Relaxed structures from a DFT study of B on O's site in Si2ON2 (Cmc21)

They can include metastable forms and reference structures, such as a clean host or a free molecule. Learned potentials proposed many of the starting structures, and made any amorphous part.

A periodic cell (BN32O15Si32, charge +5), relaxed in r2SCAN with forces of up to 0.18 eV/Å left:
80
Lattice="8.8846 -5.5009 0 -8.8846 -5.5009 0 0 -5.5009 -9.712" pbc="T T T"
O -4.396 -12.598 -9.464
O 4.396 -12.599 -9.464
O 0 -9.724 -9.477
N -2.402 -14.377 -8.977
N 2.4 -14.376 -8.976
N -6.867 -11.705 -8.99
N -1.887 -11.656 -8.992
N 1.888 -11.655 -8.992
N 6.867 -11.706 -8.991
N -2.58 -8.964 -8.976
N 2.58 -8.963 -8.975
Si -1.574 -6.48 -7.367
Si 1.573 -6.479 -7.367
Si -1.555 -11.765 -7.311
Si 1.554 -11.764 -7.312
Si -2.989 -9.122 -7.308
Si 2.988 -9.122 -7.306
Si -6.097 -8.979 -7.316
Si 6.096 -8.979 -7.316
O -0.001 -6.823 -7.183
O 0 -12.114 -7.01
O -4.596 -9.501 -7.043
O 4.595 -9.5 -7.041
N -2.611 -7.551 -6.579
N 2.61 -7.549 -6.579
N -1.499 -4.748 -6.621
N 1.499 -4.747 -6.621
N -2.453 -13.038 -6.539
N 2.453 -13.036 -6.539
N -2.004 -10.294 -6.547
N 2.003 -10.294 -6.547
B 0.001 -4.489 -6.302
Si -1.562 -10.146 -4.889
Si 1.561 -10.145 -4.889
Si -2.913 -7.429 -4.884
Si 2.913 -7.429 -4.885
Si -6.017 -7.349 -4.875
Si 6.018 -7.349 -4.875
O 0 -4.267 -4.911
Si -1.724 -4.673 -4.783
Si 1.723 -4.673 -4.782
O 0 -9.779 -4.673
O -4.454 -7.029 -4.621
O 4.455 -7.029 -4.621
N -1.9 -11.666 -4.124
N 1.901 -11.666 -4.124
N -6.335 -8.903 -4.128
N -2.524 -8.92 -4.15
N 2.524 -8.92 -4.149
N 6.335 -8.904 -4.128
N -1.935 -6.19 -4.15
N 1.935 -6.19 -4.15
Si -2.895 -9.036 -2.498
Si 2.895 -9.035 -2.497
Si -7.327 -6.351 -2.462
Si 7.327 -6.351 -2.462
Si -1.563 -6.325 -2.443
Si 1.562 -6.324 -2.444
Si -2.894 -3.579 -2.425
Si 2.893 -3.579 -2.425
O 0 -6.667 -2.255
O -4.433 -9.422 -2.163
O 4.432 -9.42 -2.162
O 0 -12.135 -2.144
N -1.977 -10.311 -1.724
N 1.977 -10.312 -1.724
N -6.364 -7.563 -1.702
N -2.508 -7.551 -1.719
N 2.507 -7.55 -1.72
N 6.364 -7.563 -1.703
N -1.917 -4.8 -1.716
N 1.916 -4.8 -1.715
Si -2.824 -7.341 -0.057
Si 2.824 -7.34 -0.057
Si -6.799 -4.762 -0.092
Si 6.799 -4.763 -0.092
Si -2.952 -1.998 -0.053
Si 2.951 -1.998 -0.053
Si -1.548 -4.634 -0.028
Si 1.547 -4.633 -0.028

A periodic cell (BN32O15Si32, charge +4, atomic moments summing to 0.4 μB), relaxed in r2SCAN with forces of up to 0.20 eV/Å left:
80
Lattice="8.8846 -5.5009 0 -8.8846 -5.5009 0 0 -5.5009 -9.712" pbc="T T T"
O 0 -9.721 -9.507
O -4.373 -12.649 -9.428
O 4.372 -12.647 -9.43
N -2.278 -14.379 -8.989
N 2.279 -14.379 -8.989
N -6.918 -11.69 -8.989
N 6.918 -11.69 -8.989
N -1.893 -11.635 -8.994
N 1.893 -11.636 -8.994
N -2.561 -8.925 -8.979
N 2.561 -8.925 -8.978
Si -6.14 -8.997 -7.36
Si 6.139 -8.997 -7.36
Si -1.569 -6.498 -7.367
Si 1.567 -6.498 -7.368
Si -1.563 -11.756 -7.316
Si 1.562 -11.756 -7.316
Si -3.012 -9.114 -7.327
Si 3.011 -9.114 -7.326
O -4.623 -9.494 -7.099
O 4.622 -9.493 -7.099
O -0.001 -6.838 -7.105
O 0 -12.064 -7.01
N -2.621 -7.555 -6.573
N 2.62 -7.555 -6.574
N -1.494 -4.756 -6.608
N 1.494 -4.757 -6.608
N -2.437 -13.052 -6.549
N 2.437 -13.052 -6.549
N -2.044 -10.295 -6.547
N 2.043 -10.296 -6.547
B 0 -4.517 -6.286
Si -1.571 -10.149 -4.896
Si 1.571 -10.149 -4.896
Si -6.02 -7.36 -4.888
Si -2.912 -7.441 -4.874
Si 2.912 -7.441 -4.874
Si 6.02 -7.36 -4.888
O 0 -4.284 -4.892
Si -1.731 -4.675 -4.778
Si 1.731 -4.675 -4.777
O 0 -9.797 -4.72
O -4.457 -7.04 -4.63
O 4.457 -7.041 -4.631
N -1.905 -11.671 -4.134
N 1.905 -11.672 -4.134
N -6.325 -8.907 -4.122
N -2.508 -8.923 -4.13
N 2.508 -8.923 -4.13
N 6.325 -8.907 -4.122
N -1.947 -6.189 -4.14
N 1.947 -6.19 -4.14
Si -2.844 -9.062 -2.459
Si 2.843 -9.062 -2.459
Si -7.332 -6.359 -2.469
Si 7.331 -6.359 -2.469
Si -1.574 -6.309 -2.434
Si 1.573 -6.309 -2.434
Si -2.935 -3.569 -2.416
Si 2.934 -3.569 -2.416
O 0 -12.235 -2.179
O -4.396 -9.436 -2.167
O 4.395 -9.436 -2.167
O -0.001 -6.616 -2.25
N -1.872 -10.311 -1.729
N 1.872 -10.311 -1.729
N -2.487 -7.553 -1.708
N 2.486 -7.553 -1.708
N -6.326 -7.542 -1.709
N 6.326 -7.542 -1.709
N -1.943 -4.785 -1.714
N 1.942 -4.786 -1.714
Si -7.284 -4.716 -0.076
Si 7.284 -4.715 -0.076
Si -2.796 -7.369 -0.041
Si 2.796 -7.369 -0.042
Si -1.559 -4.613 -0.03
Si 1.558 -4.613 -0.03
Si -2.95 -1.936 -0.045
Si 2.95 -1.937 -0.045

A periodic cell (BN32O15Si32, charge +5), relaxed in r2SCAN with forces of up to 0.63 eV/Å left:
80
Lattice="8.8846 -5.5009 0 -8.8846 -5.5009 0 0 -5.5009 -9.712" pbc="T T T"
O -4.394 -12.598 -9.469
O 4.436 -12.593 -9.474
O 0.023 -9.743 -9.464
N -2.422 -14.389 -8.977
N 2.475 -14.397 -8.977
N -6.873 -11.732 -9.003
N -1.874 -11.671 -8.998
N 1.912 -11.682 -9
N 6.916 -11.724 -8.999
N -2.545 -8.976 -8.985
N 2.592 -8.987 -8.987
Si -1.527 -11.785 -7.319
Si 1.572 -11.791 -7.319
Si 2.981 -9.151 -7.318
Si -2.934 -9.144 -7.317
Si -6.036 -8.989 -7.305
Si 6.084 -8.984 -7.306
Si -1.697 -6.391 -7.342
Si 1.741 -6.398 -7.346
O 0.022 -12.135 -7.022
O -4.527 -9.495 -7.038
O 4.575 -9.494 -7.045
O 0.021 -6.299 -6.974
N -2.448 -13.033 -6.553
N 2.491 -13.04 -6.553
N -7.19 -10.251 -6.625
N -1.949 -10.304 -6.555
N 2 -10.312 -6.556
N 7.234 -10.243 -6.623
N -2.559 -7.582 -6.569
N 2.6 -7.589 -6.57
B 0.026 -4.921 -6.434
O 0.025 -4.561 -5.01
Si -1.53 -10.153 -4.891
Si 1.581 -10.159 -4.893
Si 2.957 -7.456 -4.872
Si -6.026 -7.373 -4.882
Si -2.91 -7.45 -4.87
Si 6.072 -7.367 -4.881
Si -1.693 -4.696 -4.81
Si 1.741 -4.703 -4.808
O 0.026 -9.766 -4.673
O -4.458 -7.083 -4.63
O 4.502 -7.079 -4.633
N 2.557 -8.947 -4.151
N -1.864 -11.671 -4.129
N 1.909 -11.678 -4.13
N -6.381 -8.909 -4.125
N -2.502 -8.938 -4.15
N 6.432 -8.902 -4.123
N -1.974 -6.196 -4.143
N 2.017 -6.205 -4.144
Si 2.939 -9.055 -2.502
Si -2.89 -9.05 -2.502
Si -7.304 -6.362 -2.466
Si 1.59 -6.351 -2.459
Si 7.355 -6.355 -2.465
Si -1.547 -6.345 -2.457
Si -2.838 -3.591 -2.437
Si 2.887 -3.599 -2.439
O 0.021 -6.697 -2.309
O -4.433 -9.435 -2.194
O 4.483 -9.429 -2.189
O 0.024 -12.123 -2.124
N -1.974 -10.325 -1.724
N 2.029 -10.334 -1.724
N -6.355 -7.583 -1.708
N -2.495 -7.567 -1.72
N 2.534 -7.575 -1.721
N 6.404 -7.575 -1.708
N -1.879 -4.82 -1.718
N 1.927 -4.828 -1.719
Si -2.818 -7.351 -0.061
Si 2.862 -7.358 -0.063
Si -6.756 -4.772 -0.093
Si 6.807 -4.764 -0.093
Si -2.919 -2.016 -0.066
Si 2.963 -2.027 -0.065
Si -1.521 -4.656 -0.035
Si 1.565 -4.664 -0.036

A periodic cell (BN32O15Si32, charge -3), relaxed in r2SCAN with forces of up to 0.18 eV/Å left:
80
Lattice="8.8846 -5.5009 0 -8.8846 -5.5009 0 0 -5.5009 -9.712" pbc="T T T"
Si 2.925 -12.977 -9.692
Si 1.588 -10.224 -9.678
Si -2.837 -7.386 -9.673
Si 2.864 -7.43 -9.705
O -4.479 -12.448 -9.613
Si -7.388 -10.14 -9.588
O 4.464 -12.505 -9.527
O 0.008 -9.894 -9.463
N 6.951 -11.629 -9.062
N -1.953 -11.707 -8.981
N -6.105 -9.015 -8.987
N 5.999 -8.965 -9.049
N -2.505 -8.94 -8.977
B -0.09 -15.083 -8.855
N -6.867 -11.723 -8.909
N 1.952 -11.742 -8.935
N 2.532 -8.973 -8.938
Si -0.915 -5.514 -7.786
Si 1.56 -11.91 -7.27
Si -1.58 -11.838 -7.305
Si -5.912 -9.136 -7.292
Si 5.933 -9.071 -7.335
Si -2.837 -9.018 -7.261
Si 1.65 -6.34 -7.265
Si 2.849 -9.128 -7.248
O -0.014 -12.148 -6.972
O -4.378 -9.537 -7.002
O 0.061 -6.58 -6.986
O 4.397 -9.424 -6.9
N -2.577 -13.037 -6.579
N -1.897 -10.319 -6.563
N 6.925 -10.242 -6.583
N -2.596 -7.567 -6.554
N 2.515 -13.129 -6.515
N -6.793 -10.377 -6.474
N 1.927 -10.38 -6.513
N 2.472 -7.634 -6.484
Si -2.89 -7.424 -4.963
Si -1.596 -10.167 -4.887
Si 6.009 -7.441 -4.889
Si -1.598 -4.708 -4.936
Si 1.585 -4.716 -4.86
Si 1.549 -10.216 -4.839
Si -6.021 -7.455 -4.833
Si 2.857 -7.475 -4.824
O 0 -4.424 -4.678
O -0.015 -9.877 -4.591
O 4.43 -7.158 -4.588
O -4.469 -7.126 -4.528
N -1.98 -11.687 -4.135
N 1.924 -11.716 -4.076
N -6.444 -8.953 -4.072
N 2.466 -8.976 -4.069
N -2.51 -8.926 -4.135
N 6.416 -8.938 -4.124
N -1.99 -6.177 -4.125
N 1.959 -6.215 -4.07
Si -2.9 -9.048 -2.487
Si -1.6 -6.323 -2.47
Si 2.846 -9.134 -2.386
Si 1.568 -6.37 -2.404
Si -7.357 -6.33 -2.39
Si 7.258 -6.311 -2.441
Si -2.867 -3.57 -2.447
Si 2.823 -3.592 -2.412
O -0.051 -12.163 -2.233
O -4.479 -9.363 -2.221
O 4.441 -9.428 -2.23
O -0.018 -6.647 -2.222
N -1.996 -10.287 -1.768
N -2.515 -7.555 -1.706
N 2.485 -7.608 -1.652
N 6.362 -7.57 -1.686
N -1.938 -4.813 -1.688
N 1.924 -10.351 -1.624
N -6.478 -7.614 -1.645
N 1.954 -4.865 -1.643
Si -1.616 -10.043 -0.081
Si -2.932 -7.417 -0.036
Si -1.59 -4.678 -0.002

A periodic cell (BN32O15Si32, charge +3), relaxed in r2SCAN with forces of up to 0.26 eV/Å left:
80
Lattice="8.8846 -5.5009 0 -8.8846 -5.5009 0 0 -5.5009 -9.712" pbc="T T T"
O -0.001 -9.726 -9.517
O -4.359 -12.674 -9.421
O 4.359 -12.669 -9.429
N -2.203 -14.389 -9.001
N 2.205 -14.389 -9.001
N -6.946 -11.671 -9.001
N 6.946 -11.671 -9
N -1.901 -11.628 -8.994
N 1.9 -11.629 -8.994
N -2.558 -8.908 -8.979
N 2.557 -8.908 -8.978
Si -6.17 -9.007 -7.396
Si 6.17 -9.007 -7.397
Si -1.567 -6.504 -7.387
Si 1.566 -6.504 -7.388
Si -1.569 -11.754 -7.318
Si 1.568 -11.754 -7.318
Si -3.026 -9.108 -7.334
Si 3.025 -9.109 -7.334
O -4.64 -9.482 -7.123
O 4.64 -9.482 -7.123
O 0 -6.842 -7.085
O -0.001 -12.033 -7.009
N -2.425 -13.063 -6.553
N 2.424 -13.062 -6.553
N -2.617 -7.559 -6.569
N 2.617 -7.558 -6.57
N -1.494 -4.764 -6.602
N 1.493 -4.764 -6.601
N -2.068 -10.298 -6.545
N 2.068 -10.299 -6.545
B 0 -4.535 -6.281
Si -1.576 -10.153 -4.896
Si 1.577 -10.153 -4.896
Si -2.91 -7.451 -4.869
Si 2.91 -7.451 -4.87
Si -6.025 -7.369 -4.893
Si 6.026 -7.369 -4.893
O 0 -4.298 -4.885
Si -1.738 -4.678 -4.78
Si 1.738 -4.678 -4.779
O 0 -9.805 -4.75
O -4.459 -7.052 -4.64
O 4.46 -7.052 -4.641
N -1.908 -11.675 -4.133
N 1.908 -11.675 -4.133
N -6.322 -8.91 -4.117
N -2.499 -8.926 -4.117
N 2.499 -8.926 -4.117
N 6.322 -8.91 -4.117
N -1.958 -6.19 -4.134
N 1.958 -6.19 -4.135
Si -7.333 -6.344 -2.458
Si 7.333 -6.344 -2.458
Si -2.808 -9.087 -2.428
Si 2.807 -9.087 -2.428
Si -1.582 -6.301 -2.428
Si 1.58 -6.301 -2.428
Si -2.953 -3.557 -2.408
Si 2.953 -3.557 -2.407
O -0.001 -6.588 -2.257
O -4.379 -9.437 -2.17
O 4.378 -9.435 -2.171
O 0 -1.271 -2.195
N -1.813 -10.304 -1.715
N 1.813 -10.304 -1.714
N -2.476 -7.555 -1.705
N 2.473 -7.555 -1.706
N -6.312 -7.529 -1.709
N 6.313 -7.529 -1.709
N -1.955 -4.777 -1.713
N 1.953 -4.777 -1.713
Si -1.31 -10.197 -0.064
Si 1.311 -10.196 -0.064
Si -2.776 -7.401 -0.031
Si 2.775 -7.401 -0.033
Si -1.567 -4.605 -0.029
Si 1.566 -4.605 -0.029
Si -2.945 -1.896 -0.037
Si 2.945 -1.897 -0.036

A periodic cell (BN64O31Si64, charge +3), relaxed in r2SCAN:
160
Lattice="-8.8846 0 9.712 8.8846 0 9.712 -8.8846 11.0019 0" pbc="T T T"
N -2.22 2.087 0.743
N -6.398 7.584 0.76
Si -2.751 1.993 2.346
Si -5.99 7.39 2.417
Si -7.345 10.019 2.363
O -4.43 7.079 2.686
O -8.885 9.654 2.703
N -1.492 0.748 3.153
N 1.491 0.747 3.153
N -2.452 3.429 3.198
N -6.942 6.171 3.173
N -6.332 8.952 3.183
B 0 0.985 3.468
Si -7.317 6.314 4.846
O 0 1.185 4.868
Si -6.019 3.564 4.855
Si -2.885 3.618 4.862
Si -1.565 6.329 4.874
Si -5.971 9.03 4.868
Si -1.741 0.799 4.976
Si 1.741 0.798 4.976
O -4.447 3.908 5.102
O -8.884 6.664 5.092
O -4.427 9.418 5.114
N -6.388 2.057 5.612
N -2.558 2.073 5.634
N 2.558 2.072 5.634
N -6.951 4.806 5.595
N -1.928 4.806 5.627
N -6.377 7.55 5.61
N -2.502 7.562 5.616
N -10.838 10.289 5.62
N -6.932 10.287 5.62
Si -6.075 1.905 7.294
Si -2.943 1.92 7.346
Si 2.943 1.919 7.346
Si -7.321 4.677 7.268
Si -1.572 4.662 7.312
Si 1.572 4.661 7.312
Si -11.769 7.404 7.29
Si -6 7.404 7.29
Si -2.864 7.417 7.29
Si -10.473 10.155 7.333
Si -7.296 10.154 7.333
Si -1.55 10.153 7.266
O -8.885 4.352 7.527
O -4.433 7.082 7.538
O -8.885 9.865 7.493
O -4.501 1.551 7.563
O 4.501 1.551 7.563
O 0 4.296 7.552
N -7.058 0.685 8.029
N -1.95 0.688 8.035
N 1.95 0.686 8.035
N -6.417 3.426 8.028
N -10.826 6.18 8.033
N -6.943 6.179 8.033
N -1.929 6.181 8.049
N 1.929 6.18 8.049
N -11.407 8.924 8.047
N -6.363 8.922 8.047
N -2.509 8.942 8.03
N -2.552 3.435 8.053
N 2.551 3.434 8.052
Si -7.591 0.805 9.669
Si -1.576 0.834 9.729
Si 1.576 0.833 9.729
Si 7.591 0.806 9.668
Si -11.66 3.576 9.696
Si -6.109 3.575 9.697
Si -2.934 3.562 9.734
Si 2.934 3.561 9.734
Si -1.575 6.313 9.726
Si 1.575 6.312 9.726
Si -10.45 6.354 9.702
Si -7.32 6.353 9.702
Si -14.905 9.087 9.694
Si -11.776 9.083 9.728
Si -5.994 9.081 9.728
Si -2.864 9.088 9.694
O 0 1.181 9.948
O -8.885 6.706 9.947
O -4.528 3.786 10.008
O 4.528 3.785 10.007
O 0 6.601 10
O -13.348 9.438 9.983
O -4.422 9.437 9.982
N -2.565 2.038 10.47
N 2.567 2.036 10.47
N -6.665 2.086 10.455
N -10.792 4.84 10.468
N -6.979 4.838 10.468
N -2.002 4.808 10.473
N 2.001 4.806 10.473
N -11.402 7.568 10.466
N -6.368 7.567 10.466
N -2.486 7.586 10.472
N -15.902 10.323 10.451
N -10.82 10.314 10.459
N -6.95 10.313 10.459
N -1.868 10.324 10.451
Si -2.979 1.883 12.137
Si 2.979 1.882 12.137
Si -6.134 1.992 12.058
Si -1.588 4.636 12.137
Si 1.587 4.635 12.137
Si -10.436 4.703 12.138
Si -7.334 4.703 12.138
Si -11.745 7.42 12.143
Si -6.024 7.42 12.143
Si -2.894 7.391 12.129
Si -1.54 10.02 12.075
Si -10.467 10.177 12.14
Si -7.303 10.176 12.14
O -4.615 1.504 12.343
O 4.616 1.504 12.343
O -8.885 4.297 12.413
O 0 4.316 12.368
O -4.455 7.08 12.398
O -8.885 9.922 12.405
N -2.041 0.663 12.895
N 2.042 0.661 12.895
N -6.433 3.428 12.91
N -2.57 3.404 12.878
N 2.57 3.403 12.877
N -10.816 6.183 12.908
N -6.952 6.181 12.908
N -1.942 6.172 12.885
N -11.375 8.923 12.895
N -6.394 8.923 12.896
N -2.553 8.953 12.895
Si -1.579 0.824 14.547
Si 1.58 0.824 14.546
Si -5.999 3.616 14.574
Si -2.865 3.565 14.567
Si -7.318 6.328 14.586
Si -1.567 6.315 14.558
Si -2.913 9.031 14.581
Si -11.733 9.073 14.569
Si -6.035 9.073 14.569
O 0 1.153 14.724
O -4.438 3.907 14.814
O -8.884 6.65 14.835
O -4.457 9.418 14.827
N -2.496 2.058 15.324
N -6.956 4.804 15.339
N -1.934 4.808 15.307
N -6.382 7.561 15.328
N -2.506 7.551 15.322
N -10.813 10.317 15.316
N -6.957 10.316 15.317
Si -2.81 1.905 17.006
Si -1.564 4.678 16.98
Si -6.02 7.416 17.002
Si -7.334 10.152 16.979
O -8.885 9.761 17.249
O -4.452 7.082 17.251
N -1.827 0.686 17.741
N -2.468 3.426 17.74
N -6.376 8.941 17.743

A periodic cell (BN32O15Si32, atomic moments summing to 0.5 μB), relaxed in r2SCAN with forces of up to 0.13 eV/Å left:
80
Lattice="8.8846 -5.5009 0 -8.8846 -5.5009 0 0 -5.5009 -9.712" pbc="T T T"
Si -7.102 -10.152 -9.699
Si 7.099 -10.149 -9.698
O -4.497 -12.491 -9.552
O 4.487 -12.487 -9.554
O -0.003 -9.879 -9.44
B -0.001 -15.29 -9.184
N -6.917 -11.705 -8.955
N -1.963 -11.708 -8.965
N 1.952 -11.715 -8.967
N 6.906 -11.7 -8.952
N -2.514 -8.952 -8.962
N 2.509 -8.959 -8.963
N -6.127 -8.933 -8.966
N 6.128 -8.928 -8.965
Si 1.565 -11.853 -7.295
Si -1.574 -11.848 -7.293
Si -5.933 -9.072 -7.264
Si -2.829 -9.079 -7.273
Si 2.823 -9.083 -7.273
Si 5.928 -9.067 -7.263
Si -1.582 -6.303 -7.291
Si 1.572 -6.307 -7.293
O -0.005 -12.218 -7.076
O -0.005 -6.603 -7.039
O -4.382 -9.407 -6.93
O 4.377 -9.406 -6.932
N -2.524 -13.063 -6.534
N 2.516 -13.068 -6.535
N -6.889 -10.314 -6.542
N -1.893 -10.324 -6.541
N 1.888 -10.33 -6.542
N 6.884 -10.308 -6.541
N -2.472 -7.566 -6.53
N 2.462 -7.57 -6.532
Si -1.567 -10.173 -4.857
Si 1.562 -10.177 -4.859
Si -6.02 -7.421 -4.857
Si -2.872 -7.419 -4.867
Si 2.864 -7.425 -4.869
Si 6.012 -7.418 -4.856
Si -1.58 -4.673 -4.88
Si 1.577 -4.677 -4.881
O -0.001 -4.365 -4.671
O -0.002 -9.838 -4.577
O -4.445 -7.099 -4.614
O 4.437 -7.102 -4.614
N -1.95 -11.678 -4.105
N 1.939 -11.684 -4.106
N -6.416 -8.929 -4.114
N -2.509 -8.934 -4.117
N 2.505 -8.939 -4.118
N 6.415 -8.924 -4.112
N -1.949 -6.179 -4.109
N 1.942 -6.184 -4.111
Si -2.924 -9.071 -2.454
Si 2.918 -9.076 -2.455
Si 1.566 -6.351 -2.44
Si -7.305 -6.308 -2.427
Si -1.573 -6.347 -2.438
Si 7.297 -6.303 -2.426
Si -2.819 -3.58 -2.443
Si 2.814 -3.585 -2.443
O -0.004 -12.035 -2.18
O -4.496 -9.368 -2.211
O 4.491 -9.37 -2.213
O -0.004 -6.699 -2.2
N -2.078 -10.336 -1.676
N 2.075 -10.343 -1.677
N -6.462 -7.6 -1.675
N -2.514 -7.576 -1.682
N 2.505 -7.582 -1.683
N 6.452 -7.595 -1.675
N -1.923 -4.835 -1.678
N 1.919 -4.841 -1.679
Si -2.944 -7.399 -0.022
Si 2.937 -7.404 -0.023
Si -1.576 -4.694 -0.001
Si 1.569 -4.699 -0.002
Si -2.853 -1.942 -0.02
Si 2.845 -1.948 -0.021

A periodic cell (BN64O31Si64, charge -2, atomic moments summing to 0.4 μB), relaxed in r2SCAN:
160
Lattice="-8.8846 0 9.712 8.8846 0 9.712 -8.8846 11.0019 0" pbc="T T T"
N -6.339 7.537 0.751
Si -9.847 10.882 1.975
Si -2.942 1.946 2.4
Si -1.576 4.668 2.406
Si -5.975 7.403 2.427
Si -7.199 10.17 2.419
O -4.401 7.063 2.655
O -8.782 9.854 2.703
N -1.931 0.771 3.131
N -2.558 3.476 3.147
N 2.088 0.657 3.202
N -6.913 6.174 3.189
N -6.316 8.905 3.193
Si -1.571 0.805 4.787
Si 1.601 0.811 4.833
Si -2.866 3.575 4.833
Si -1.561 6.33 4.844
Si -6.009 3.565 4.867
Si -7.301 6.322 4.86
Si -5.986 9.065 4.864
O 0.021 1.109 5.032
O -4.438 3.892 5.113
O -8.868 6.646 5.1
O -4.417 9.398 5.122
N -6.38 2.056 5.62
N -2.461 2.073 5.582
N 2.477 2.077 5.611
N -6.931 4.81 5.617
N -1.945 4.823 5.59
N -6.369 7.557 5.617
N -2.486 7.57 5.6
N -10.839 10.331 5.585
N -6.907 10.312 5.614
Si -10.451 10.182 7.236
Si -5.997 1.902 7.299
Si -2.839 1.923 7.253
Si 2.838 1.928 7.278
Si -7.301 4.653 7.292
Si -1.574 4.688 7.264
Si 1.569 4.679 7.274
Si -11.73 7.435 7.264
Si -6.006 7.411 7.29
Si -2.86 7.442 7.283
Si -7.302 10.165 7.278
Si -1.585 10.194 7.289
O -4.41 1.603 7.502
O 4.414 1.646 7.486
O -8.881 4.339 7.515
O -0.003 4.367 7.502
O -4.433 7.093 7.517
O -8.876 9.86 7.503
N -1.916 0.688 8.023
N 1.956 0.668 8.046
N -6.357 3.425 8.043
N -2.47 3.43 8.019
N 2.446 3.419 8.045
N -10.81 6.188 8.029
N -6.926 6.166 8.043
N -1.934 6.192 8.024
N 1.963 6.175 8.038
N -11.336 8.934 8.027
N -6.397 8.917 8.042
N -2.509 8.945 8.034
N -6.899 0.671 8.071
Si 7.201 0.947 9.632
Si -1.549 0.835 9.694
Si 1.596 0.824 9.721
Si -5.933 3.574 9.712
Si -2.823 3.6 9.695
Si 2.836 3.6 9.709
Si 5.922 3.619 9.678
Si -10.438 6.306 9.698
Si -7.289 6.3 9.719
Si 1.574 6.334 9.71
Si -1.567 6.357 9.705
Si -14.83 9.048 9.704
Si -11.683 9.068 9.693
Si -6.013 9.065 9.715
Si -2.859 9.092 9.746
Si -7.256 0.844 9.798
O -4.377 4.011 9.913
O 4.374 4.088 9.874
O 0.012 6.705 9.927
O -13.254 9.343 9.926
O -4.453 9.394 9.932
O 0.024 1.171 9.954
O -8.865 6.604 9.957
N -6.121 2.042 10.445
N 6.061 2.081 10.398
N -10.845 4.806 10.446
N -1.87 4.82 10.442
N -2.514 7.56 10.449
N -1.976 10.377 10.366
B -8.943 1.214 10.508
N -2.479 2.077 10.452
N 2.53 2.072 10.476
N -6.91 4.789 10.467
N 1.882 4.81 10.47
N -11.321 7.569 10.463
N -6.4 7.563 10.471
N -15.651 10.298 10.487
N -10.783 10.325 10.457
N -6.935 10.314 10.475
Si -5.919 1.919 12.139
Si -2.81 1.939 12.136
Si -7.309 4.65 12.133
Si -1.554 4.709 12.129
Si -11.719 7.425 12.127
Si -5.984 7.394 12.138
Si -10.423 10.174 12.134
Si 2.855 1.917 12.164
Si 1.566 4.673 12.151
Si -2.872 7.488 12.159
Si -7.288 10.149 12.152
O -4.443 6.969 12.318
O -8.888 4.346 12.378
O 0.006 4.345 12.419
O -8.861 9.799 12.387
O -4.357 1.611 12.471
O 4.402 1.597 12.51
N -1.87 0.695 12.875
N 1.916 0.672 12.901
N -6.37 3.419 12.889
N 2.488 3.431 12.905
N -2.474 3.458 12.867
N -10.788 6.194 12.879
N -6.955 6.172 12.886
N -1.924 6.197 12.876
N -11.378 8.945 12.881
N -6.343 8.918 12.904
N -2.6 8.932 12.878
Si -2.862 3.607 14.533
Si -1.567 6.36 14.543
Si -2.869 9.081 14.48
Si -1.557 0.835 14.565
Si 1.574 0.814 14.587
Si -6.013 3.575 14.56
Si -7.303 6.326 14.56
Si -11.732 9.082 14.562
Si -5.982 9.078 14.589
O 0.008 1.172 14.839
O -4.44 3.912 14.796
O -8.875 6.651 14.823
O -4.437 9.404 14.915
N -2.511 2.087 15.269
N -6.937 4.815 15.316
N -1.934 4.834 15.302
N -6.374 7.556 15.321
N -2.474 7.581 15.326
N -10.804 10.32 15.302
N -6.95 10.305 15.334
Si -2.902 1.96 16.936
Si -1.57 4.681 16.975
Si -5.995 7.418 16.991
Si -7.308 10.184 17.026
O -4.421 7.103 17.246
O -8.89 9.874 17.242
N -2.003 0.72 17.655
N -2.534 3.462 17.718
N -6.378 8.919 17.753
